Within vdW-DF2, cubic BaSnO3 (Pm-3m) (-1% uniaxial strain along [111]) is found to have an average volume per atom of 15.8 Å3/atom. As measured, unstrained BaSnO3 (Pm-3m) has a volume of 13.87 Å³/atom (diffraction).
Within PET-OMAD-S (machine-learned potential), GaIn2Sb3 (P3m1) is found to have an average volume per atom of 32.6 Å3/atom.
LuSi2NbO8 (I-4m2) (+1.2% biaxial strain in the (100) plane) was studied in PBE, where its average volume per atom equals 11.3 Å3/atom.
Within PET-MAD-S 1.6 (machine-learned potential), Ga2PbSnP2As2 (Cm) is found to have an average volume per atom of 21.9 Å3/atom.
B2NSb (P-6m2) was studied in rev-vdW-DF2, where its average volume per atom equals 15.4 Å3/atom.
Janus SnSSe (P3m1 ordering, 50% unlike pairs) was studied in LDA, where its average volume per atom equals 23.0 Å3/atom.
GeBi2Se2Te2 (Imm2) was studied in PET-OMat-S (machine-learned potential), where its average volume per atom equals 32.5 Å3/atom.
Pt3HfSe8 (C2/m) was studied in r2SCAN+rVV10, where its average volume per atom equals 23.1 Å3/atom.